Calculated properties

We ran r²SCAN on the (011̄2) surface plane of Sr₇Nb₂O₁₂ (R3̄) and found that its surface energy is 1.05 J/m2.
When Ba3PtZrSe2S4 (P21/c) is calculated with r²SCAN, the formation energy is -1.89 eV/atom.
When Ta₅W₁₇GeSb (P4mm) is calculated with r²SCAN, the magnetic moment is 0.00 μB/atom.
We ran HSE on KMg₆AlGe₃O₁₃(OH)F (P1̄) and found that its theoretical band gap is 5.08 eV.
When Yb2TaN3 (C2/c) is calculated with HSE, the theoretical least direct gap is 1.25 eV.
When Ba4Ir3O10 (Cmce) is calculated with r²SCAN, the volume is 14.9 Å³/atom. In experiments on it, the volume is 14.98 Å³/atom (diffraction).
We ran r²SCAN on orthorhombic Y₂Mo₃O₁₂ (Pbcn) and found that its density is 3.08 g/cm³, its energy above competing phases is 8 meV/atom and its cohesive energy is 6.19 eV/atom. Experimentally, Y2Mo3O12 (tetragonal, P-421m) has a density of 4.79 g/cm³.
We ran the study of adsorption in HSE06+D4 (starting from r2SCAN+rVV10's structures) on the (011) surface plane of K₂VSbS₅ (P2₁/m) (slab: large) and found that its adsorption energy of H by HSE06+D4 is -0.16 eV.
When Ca₂MgScAlSiO₈ (P2₁/m) is calculated with r²SCAN, the volume is 12.6 Å³/atom.
We ran r2SCAN+rVV10 on CsYTi₂O₆ (P4/mmm) and found that its volume is 15.2 Å³/atom.
When Ta2PdAl3 (P63/mmc) is calculated with r²SCAN, the density is 9.90 g/cm³, the energy above competing phases is -49 meV/atom, the cohesive energy is 5.69 eV/atom and the states at Fermi level is 0.29 per eV per atom.
When SiSe2 (I-43m) is calculated with r²SCAN, the volume is 32.8 Å³/atom. In the lab, SiSe2 (Ibam) shows a volume of 28.25 Å³/atom (diffraction).